Calculated properties

| crystal | symmetry | system | method | remark | result | measured |
|---|---|---|---|---|---|---|
| double perovskite Cs2NaInCl6 | - | - | PET-OMAD-S+D3(BJ) (machine-learned potential) | - | atomic volume 28 Å^3/atom | - |
| SnSiO4 | Cmmm, no. 65 | - | RPBE | - | atomic volume 11 Å^3/atom | - |
| SrLa2ZrO6 | P2_1/c, no. 14 | - | GGA-PBEsol | - | mass density 5.897 g/cc; nearest-neighbor distance averaged over all atoms 2.188 angstrom; unit cell dimension a 9.187 angstrom; b 5.675 angstrom; cell length c 5.971 angstrom; β (conventional cell) 90.94 deg | - |
| Sn3Ge5 | Pm, no. 6 | -0.5% biaxial strain in the (001) plane | PET-OMAD-S (machine-learned potential) | - | atomic volume 27 Å^3/atom | - |
| 2H-SiGe | - | - | r²SCAN | - | c33 204.0 GPa; c44 50.26 GPa; νH 0.203; empirically estimated Vickers hardness 9.470 GPa; longitudinal sound speed in the polycrystalline material 6.571 km/s; transverse elastic wave velocity in the polycrystal 4.010 km/s | - |
| MnCoNi6 | P4/mmm | +1.6% biaxial strain in the (001) plane, other dimensions held | GGA-PBEsol | doubtful | strain energy 7.455 meV/atom | - |
| AgAl | P-3m1, no. 164 | - | PET-OMAD-S (machine-learned potential) | - | atomic volume 16 Å^3/atom | AgAl (R-3m): volume = 17.18 Å³/atom (diffraction) |
| Zn5S4Te | R3m, no. 160 | - | GGA-PBE | - | formation energy -0.7 eV atom⁻¹ | - |
| antifluorite K2Te | - | - | GGA-PBEsol | - | atomic volume 44 Å^3/atom | volume = 45.15 Å³/atom (diffraction) |
| CuF2 | P4_2/mnm, no. 136 | - | GGA-PBE | - | magnetic moment 0.3 μB/atom | - |
| 2H-ScCuO2 | - | - | rigid-ion Morse (force field) | - | atomic volume 13 Å^3/atom | volume = 12.79 Å³/atom (250 K, diffraction) |
| Ge2SiN4 | Cc, no. 9 | -1.5% biaxial strain in the (010) plane | PBE0@PBE | - | calculated band-gap energy 4.8 eV | - |